crystal & space group & theory & formation energy [eV/atom] & experimental value \\
\hline
PbSnTeSe & R3m & r2SCAN & -0.45 & - \\
ordered LaTe0.75S0.25 & Pm-3m & r2SCAN+rVV10 & -1.91 & - \\
La2ZnTi3O10 & I-4m2 & HSE06 & -3.15 & - \\
AuGaTeS & Cc & r2SCAN+rVV10 & -0.35 & - \\
SrTa2O6 & C2/c & r2SCAN+rVV10 & -3.25 & - \\
CaNd3O4Se2Br & Amm2 & r2SCAN+rVV10 & -2.98 & - \\
perovskite YTiO3 & - & r2SCAN & -3.53 & - \\
Cr5S8 & C2/m & r2SCAN & -0.97 & - \\
AuGaSn & P4/nmm & r2SCAN & -0.11 & - \\
LaScNi2Si2 & P-3m1 & r2SCAN & -0.84 & - \\
211 MAX phase Ta2AlC & - & r2SCAN & -0.59 & - \\
ordered Cd0.5Zn0.5SnAs2 & I-4 & r2SCAN+rVV10 & -0.21 & - \\
CaV2O6 & C2/m & r2SCAN & -2.81 & formation enthalpy = -2329 kJ/mol, or -2.682 eV/atom (298 K, Kubaschewski's thermochemical tables) \\
KAg2SbS4 & I-42m & r2SCAN+rVV10 & -0.48 & - \\
BaZn(BO3)F & P-6 & r2SCAN & -2.81 & - \\
Ba2HoTaO6 & I4/m & r2SCAN & -3.50 & - \\